[DFT-PBE] TaVO5 [P21/m], (0 1 0) surface, 5.6 Å slab: average nearest-neighbour interatomic distance = 1.766 Å, z_max − z_min of the slab's atomic positions = 5.523 Å, closest atom–atom distance = 1.583 Å
[DFT (LDA)] WMoSTe3 [P3m1], neutral native Te interstitial, vs. pure elements, 24 atoms/cell (remark: doubtful: it includes the strain energy of another functional's geometry): formation energy = 3.10 eV
[DFT-PBE] WVSe2S2, two-dimensional structure (remark: doubtful): WF = 5.52 eV
[DFT-PBE] Mg3Zn2O5 [C2/m], (1 0 0) surface, 4.4 Å slab: average nearest-neighbour interatomic distance = 1.896 Å, z_max − z_min of the slab's atomic positions = 3.299 Å, closest atom–atom distance = 1.849 Å
[HSE06@PBE] LiInS2, (11-20)-oriented slab, film thickness ~8 Å, plane indexed on the ordered lattice, Te replacing the outermost S atoms: ionization energy = 6.39 eV
[DFT-PBEsol] HfTiO4 [Pc], neutral vacant Ti site, vs. pure elements, 24 atoms/cell: formation energy = 15.45 eV
[PBE+D3(BJ)] VS2 [P-3m1], two-dimensional structure, layer count 1: average nearest-neighbour interatomic distance = 2.344 Å, thickness excluding van der Waals radii = 2.964 Å, lattice parameter a = 3.145 Å
[PW91] ScLuO3, (001)-oriented slab, film thickness ~12 Å, plane indexed on the ordered lattice, Se replacing the outermost O atoms: ionization energy = 4.80 eV
[DFT-PBEsol] kesterite-type Cu2ZnSnSe4, Cd-on-Cu substitution (site 1 of 2), +2.4% (001) epitaxial strain, dopant fraction 1/8: lattice parameter a = 5.802 Å, lattice parameter c = 11.19 Å, average distance from the dopant site to its 4 nearest neighbors = 2.622 Å, per-atom volume change ΔV/V0 = 2.020 %
[DFT-PBE] SnSi3 [P3m1], (11-20) surface, slab thickness 12.2 Å, H-passivated: electron affinity χ = 3.58 eV
[MEAM (force field)] B2 AlPd, (1 1 0) surface, 8.6 Å slab: γ_surf = 1.46 J m-2
[DFT (LDA)] TiS [P-6m2]: cell volume per atom = 14.0 Å³ per atom; vs observed: TiS (R-3m): volume 14.86 Å³/atom (diffraction)
[optB88-vdW] TiRu2Al [P4/mmm]: D(E) averaged from about 0.4 eV below to about 0.4 eV above EF = 0.547 states/eV per atom
[DFT-PBE] omega-phase Ti, (0001) surface, 15.8 Å slab: WF = 3.68 eV; vs observed: Ti (P63/mmc): work function 4.45 eV ((0001) face)
[DFT-PBE] GeSiC [C2/m]: closest atom–atom distance = 1.533 Å
[SCAN] B3Sb2As [Imm2], (100) surface, 3.6 Å film: ionization energy = 5.25 eV
[DFT-PBEsol] CsSi [Cmcm], neutral vacant Cs site, cesium-rich, 36 atoms/cell: formation energy = 1.10 eV
[MACE-MPA-0 (machine-learned potential)] L10 PdPt [P4/mmm], neutral Pd vacancy, 32-atom cell, Pd-rich: formation energy = 1.13 eV
[PET-OMat-S (machine-learned potential)] NbWSe2Te2 [P3m1], Mo-on-W substitution, 1 of 4 replaced (remark: doubtful: it includes the strain energy of another functional's geometry): energy of substitution = -0.52 eV
[DFT-PBEsol] Mg3CdF8 [P2/m], neutral vacant F site (site 3 of 4), simulation box of 24 atoms (remark: doubtful): net spin magnetic moment per cell = 0.123 Bohr magnetons, maximum local spin moment = 0.019 Bohr magnetons
[HSE06@PBE] PbF2 [P41212]: calculated Eg = 5.45 eV; vs observed: PbF2 (cubic, Fm-3m): band gap 5.0 eV
[DFT-PBE] Au3AgIn [P3m1], Sn-on-In substitution, 1 of 6 replaced: energy of substitution = 0.08 eV
[WC] Sr2CoMnO5 [P4/mmm]: cell volume per atom = 12.1 Å³ per atom
[DFT-PBE] CaZrBi2 [R-3m]: min. optical phonon freq. at Γ (imag. as negative) = 82.97 cm⁻¹